Computed values

## ZnTe (zinc telluride) [#160]
WC results
energy relative to wurtzite: -3.61 meV atom⁻¹

## Zn6SnPbO2 [#225]
SevenNet-0 (machine-learned potential) results
formation enthalpy: -0.10 eV per atom

## La2O3 (lanthanum sesquioxide) [#164], constrained to the Y2O3 lattice
PBEsol results
K0: 254 GPa
measured: unstrained La2O3 (A-type hexagonal, P-3m1): bulk modulus 113 GPa

## SiGe5N8 [#6]
PBEsol results
V/N: 12.0 Å^3/atom

## Sr2TiRuO6 [#87], +0.5% (100) biaxial strain
PBE results
cell length c: 7.923 angstrom
density ρ: 5.665 g/cc
average distance from each atom to its closest neighbor: 2.124 angstrom
shortest Sr–neighbor distance in the first coordination shell: 2.745 angstrom
maximum distance from Sr to its first-shell neighbors: 2.845 angstrom
ε⊥ (normal to the (100) plane): -0.387 %

## Mo2Se3Te [#187], P3m1-ordered, unlike-pair fraction 15%
LDA results
remark: doubtful: it includes the strain energy of another functional's geometry
formation enthalpy: -0.58 eV per atom

## GaAlNP [Pm], +2.25% shear strain between [010] and [100]
r2SCAN+D3(BJ) results
density of states N(E) averaged over approximately EF ± 0.2 eV: 0.054 states/eV per atom

## InBi (indium monobismuthide) [#129]
optB88-vdW results
V/N: 32.6 Å^3/atom
measured: volume 29.88 Å³/atom (diffraction)

## Zr3GeO8 [I-42m], -2% uniaxial strain along [110]
rigid-ion Morse (force field) results
elastic strain energy: 2.795 meV atom⁻¹
uniaxial stress (tension positive): -4.112 GPa

## FeSe (iron monoselenide), freestanding sheet, both in-plane lattice constants changed by +1.5%
PW91+SOC results
remark: doubtful
density of states N(E) averaged over approximately EF ± 0.2 eV: 0.659 states/eV per atom

## Sn3SiGe5C9 [#157], (0001)-plane biaxial strain: +2%, cell clamped out of plane
PBEsol+D3(BJ) results
calculated E_gap: 1.21 eV

## B20 manganese silicide [#198], -1.5% (001) biaxial strain
LDA results
density of states N(E) averaged over approximately EF ± 0.2 eV: 0.951 states/eV per atom
near-EF spin polarization: -12.02 %
highest spin moment of any atom: 0.654 μB
measured: unstrained MnSi (cubic B20, P213): ordered moment 0.4 μB (for Mn, 0 K)

## PdAu6CuIn2 [P3m1]
r2SCAN results
remark: doubtful: it includes the strain energy of another functional's geometry
formation enthalpy: -0.07 eV per atom

## NaLaTi2O6 (sodium lanthanum titanate) [#121]
SevenNet-0 (machine-learned potential) results
wavenumber of the lowest-lying optical phonon at the Brillouin zone centre (negative if imaginary): -104.1 cm-1

## InGaAl2Sb4 [#156], (0001)-plane biaxial strain: -3%, cell clamped out of plane
PBEsol results
wavenumber of the lowest-lying optical phonon at the Brillouin zone centre (negative if imaginary): 20.87 cm-1

## SnReTe4 [#156]
r2SCAN+rVV10 results
formation enthalpy: 0.13 eV per atom

## NbP (niobium monophosphide) [#187]
r2SCAN results
K0: 192 GPa
measured: NbP (I41md): bulk modulus 207 GPa (synchrotron XRD in a diamond anvil cell)

## Co4GeSi3 [#146], uniaxially strained by +1% along [11-20]
GFN1-xTB (tight binding) results
elastic strain energy: 0.699 meV atom⁻¹
uniaxial stress (tension positive): 1.898 GPa

## Te6O11Br2 [Cmcm], +1.5% shear strain between [001] and [010]
MACE-MPA-0 (machine-learned potential) results
elastic strain energy: 0.104 meV atom⁻¹
stress in shear: 0.121 GPa

## SnSi3C2Ge2 [#8]
MACE-MPA-0 (machine-learned potential) results
remark: without LO-TO splitting
highest phonon wavenumber at q = 0 (without LO–TO splitting): 626 cm-1

## Hf3TiN4 [#44]
TPSS results
density of states N(E) averaged over approximately EF ± 0.2 eV: 0.276 states/eV per atom

## BiMnO3 (bismuth manganese trioxide) [#160], -3% (11-20) biaxial strain
PET-OMat-S (machine-learned potential) results
V/N: 12.8 Å^3/atom

## Sn3SiS8 [#164]
HSE06 results
calculated E_gap: 1.78 eV

## Ba2NbTiO6 [#123]
r2SCAN results
V/N: 13.3 Å^3/atom

## BiRuO3 [R3c], +1.2% uniaxial strain along [0001]
r2SCAN results
V/N: 12.2 Å^3/atom

## InAsO4 (indium orthoarsenate) [#65]
r2SCAN results
hole conductivity effective mass (directional harmonic mean): 1.510 m0

## Ag2ZnV2F14 [#12]
PBE+U results
a: 8.830 angstrom
lattice constant b: 6.497 angstrom
cell length c: 9.065 angstrom
cell angle beta (conventional cell): 90.90 °

## Sr2ZrHfO6 [#25]
SevenNet-l3i5 (machine-learned potential) results
V/N: 14.6 Å^3/atom

## Rb2MnFeF8 [#14]
PBE+U results
highest spin moment of any atom: 4.410 μB

## VZrRuN3 [#174]
PET-OMat-S (machine-learned potential) results
wavenumber of the lowest-lying optical phonon at the Brillouin zone centre (negative if imaginary): 107.7 cm-1

## InGaAlN3 [#156], -2.25% (0001) biaxial strain
MACE-MPA-0 (machine-learned potential) results
elastic strain energy: 14.88 meV atom⁻¹
mean in-plane normal stress in the tension-positive convention: -8.708 GPa

## RhCo3O6 [#7]
PBE+U results
V/N: 10.1 Å^3/atom